When ferroelectric LiNbO3 is calculated with HSE06@PBE, the computed electronic band gap is 5.5 eV. Experimentally, it has an optical gap of 3.81 eV (optical absorption).
When the hafnium cobalt germanide HfCo6Ge6 (P6/mmm, no. 191) is calculated with LDA, the D(E) averaged from about 0.4 eV below to about 0.4 eV above E_F is 0.727 states/eV per atom.
We ran r²SCAN on the zirconium ruthenium nitride Zr3RuN4 (P-6m2, no. 187) and found that its volume per atom is 12 Å³/atom.
When ε-In2S3 (+1.6% (0001) biaxial strain) is calculated with PBE (remark: without LO-TO splitting), the highest Γ-point phonon frequency is 308 cm⁻¹. Measurements on unstrained In2S3 (beta, I41/amd) find a highest zone-centre phonon of 368 cm⁻¹ (300 K, Raman).
We ran PBEsol+D3 on the tin lead germanide SnPbGe2 (Pmn21, no. 31) (-3% (001) biaxial strain) and found that its D(E) averaged from about 0.2 eV below to about 0.2 eV above E_F is 0.113 states/eV per atom.
When the Li-Mg compound Li2Mg (Cmcm, no. 63) (lattice fixed to that of Li2In) is calculated with PW91, the D(E) averaged from about 0.2 eV below to about 0.2 eV above E_F is 0.466 states/eV per atom.
We ran PBE on Sn4GeSTe4 (R3m, no. 160) (+3% (11-20) biaxial strain) and found that its computed smallest direct gap is 0.342 eV.
When the platinum silicide PtSi (F-43m, no. 216) (P = 12 GPa) is calculated with PBEsol, the volume per atom is 18 Å³/atom. As measured, PtSi (Pnma) at ambient pressure has a volume of 14.79 Å³/atom (diffraction).